1. Be$_4$Li$_2$NaKP$_4$ (C2/m, #12): mBEEF (remark: doubtful: it includes the strain energy of another functional's geometry) ΔE$_f$ -0.60 eV per atom
2. double perovskite La$_2$MgGeO$_6$: DFT-r2SCAN ΔE$_f$ -3.12 eV per atom
3. InAu2AsS4 (P1): DFT-r2SCAN (remark: without LO-TO splitting) highest optical phonon frequency at Γ 366 cm^-1
4. Sc2AlN3 (I4/mmm), +2.25% uniaxial strain along [001], other dimensions held: PET-MAD-S 1.6 (machine-learned potential) total energy per atom referenced to zero strain 5.894 meV atom⁻¹, uniaxial normal stress (compression negative) 7.634 GPa
5. GaAuSe$_2$ (P4$_2$/m, #84): PET-OMat-S (machine-learned potential) G$_{Hill}$ 3.82 GPa, VRH Young's modulus 9.60 GPa, second-order elastic constant C$_{11}$ 12.58 GPa, second-order elastic constant C$_{12}$ -2.67 GPa, second-order elastic constant C$_{13}$ 3.55 GPa, second-order elastic constant C$_{33}$ 39.71 GPa
6. Sr2H2BrI (P4mm): PBEsol+D3(BJ) (remark: without LO-TO splitting) highest optical phonon frequency at Γ 939 cm^-1
7. Cu$_3$PSe$_4$ (P-43m, #215): DFT-PBEsol minimum optical phonon frequency ω$_{min}$ at the Γ point (imaginary modes negative) 57.65 cm^-1, Tr(κ$_L$)/3 at room temperature 3.912 W m-1 K-1, lattice thermal conductivity (κ$_{xx}$ + κ$_{yy}$ + κ$_{zz}$)/3 at room temperature with one isotope per element 3.958 W m-1 K-1
8. ZnMgLi$_2$H$_6$ (R3, #146): DFT-HSE06 harmonic average of the effective mass of holes over crystal directions 1.516 mₑ, G$_{Hill}$ 30.83 GPa, VRH Young's modulus 75.31 GPa, highest zone-center phonon frequency of the computed cell 1471 cm^-1, ν (Hill average) 0.221, longitudinal wave velocity of the polycrystalline aggregate 6.479 km s⁻¹
9. Zn$_3$AuCd$_2$ (R-3m, #166): DFT-r2SCAN product of resistivity and electron mean free path along the c direction 16.58 10⁻¹⁶ Ω m²
10. GaAgHf$_2$ (Fm-3m, #225): r2SCAN+rVV10 electronic density of states near the Fermi level (within about 0.2 eV) 0.376 states/eV per atom, ⟨v$_F$⟩ 2.581 10⁵ m/s
11. PbSn$_2$Ca$_3$Te$_6$ (C2/m, #12), biaxial ε$_∥$ = +0.5%, (001) plane: DFT-HSE06 longest Te–neighbour distance in the first coordination sphere 3.255 Å, lattice strain perpendicular to the (001) planes -0.301 %
12. PdCu$_2$Ti$_3$ (P4/mmm, #123), in the Ti$_3$Ir$_2$Pd lattice: DFT-PBEsol product of resistivity and electron mean free path along the c direction 22.64 10⁻¹⁶ Ω m²
13. Ga$_4$P$_3$As (P3m1, #156), biaxial ε$_∥$ = +1%, (11-20) plane: r2SCAN+D4 ε$_∞$ (isotropic average) 9.691, n$_∞$ (orientational average) 3.113
14. Mn$_4$BC (I422, #97): SevenNet-l3i5 (machine-learned potential) minimum optical phonon frequency ω$_{min}$ at the Γ point (imaginary modes negative) -406.0 cm^-1
15. Mg2HfO4 (C2/m): DFT (LDA) calculated energy band gap 3.74 eV
16. Sn$_3$SeS$_5$ (R3, #146): rVV10 atomic volume 24.2 Å3/atom
17. Li$_2$RbCsBrCl$_3$ (Cm, #8): DFT-HSE06 mean bond length at the Br site for 2-fold coordination 2.534 Å, mean bond length at the Cl site for 2-fold coordination 2.411 Å
18. HfMgF$_6$ (C2/m, #12): DFT-PBEsol G$_{Hill}$ 36.91 GPa, VRH Young's modulus 92.34 GPa, ν (Hill average) 0.251, longitudinal wave velocity of the polycrystalline aggregate 5.165 km s⁻¹, v$_t$ (polycrystal) 2.978 km s⁻¹
19. BaSrPb4Te6 (C2/m), -3.6% uniaxial strain along [010]: PET-OMAD-S (machine-learned potential) total energy per atom referenced to zero strain 4.804 meV atom⁻¹, uniaxial normal stress (compression negative) -1.167 GPa
20. AlInSc$_4$ (P-6m2, #187), +1.5% shear deformation between [0001] and [1-100]: DFT-HSE06 (remark: without LO-TO splitting) highest optical phonon frequency at Γ 282 cm^-1
21. K$_2$RbCsOI$_2$ (I4mm, #107): DFT (LDA) minimum optical phonon frequency ω$_{min}$ at the Γ point (imaginary modes negative) 35.10 cm^-1
22. ZrHf$_2$S$_3$Te$_3$ (P3m1, #156): rVV10 (remark: without LO-TO splitting) highest optical phonon frequency at Γ 298 cm^-1
23. Ga$_2$BAs$_3$ (P3m1, #156): PET-OMAD-S (machine-learned potential) second-order elastic constant C$_{44}$ 41.42 GPa, ν (Hill average) 0.259, estimated Vickers hardness (empirical correlation) 6.950 GPa, longitudinal wave velocity of the polycrystalline aggregate 5.160 km s⁻¹, v$_t$ (polycrystal) 2.945 km s⁻¹, Debye temperature derived from elastic moduli 361.6 K
24. VBe$_2$ (P6$_3$/mmc, #194), in the Be$_2$Mo lattice: DFT-PBEsol ρ$_{ph}$(300 K) in the ab plane 47.31 μΩ·cm, phonon-limited resistivity along the c axis at room temperature 28.35 μΩ·cm, electron-phonon coupling constant λ 0.171, electron MFP at room temperature 7.168 nm
25. Zr$_3$N (R-3c, #167): DFT-HSE06 calculated energy band gap 0.00 eV
26. AlSiTe$_3$ (C2/m, #12), biaxial ε$_∥$ = +0.5%, (001) plane: r2SCAN0 calculated direct band gap 2.645 eV
27. NbFe5 (F-43m), at 6 GPa: DFT-PBEsol atomic volume 11.6 Å3/atom
28. CuSn (Cmcm, #63): vdW-DF-cx atomic volume 18.0 Å3/atom; vs measured: CuSn (P63/mmc): volume = 19.33 Å³/atom (diffraction)
29. cuprite Cu$_2$O, under 8 GPa: vdW-DF-cx atomic volume 12.1 Å3/atom; vs measured: Cu2O (Pn-3m) at ambient pressure: volume = 12.96 Å³/atom (diffraction)
30. Ru$_4$NiCo$_3$ (Im-3m, #229): MACE-MPA-0 (machine-learned potential) minimum optical phonon frequency ω$_{min}$ at the Γ point (imaginary modes negative) -150.7 cm^-1
31. Al$_4$GaN$_5$ (Imm2, #44), [100] axis strained uniaxially by -0.5%: DFT-r2SCAN (remark: without LO-TO splitting) highest optical phonon frequency at Γ 804 cm^-1
32. Pt$_3$Ru (I4/mmm, #139), in the RuIr$_3$ lattice: DFT-r2SCAN ρ(300 K) 8.1 μΩ·cm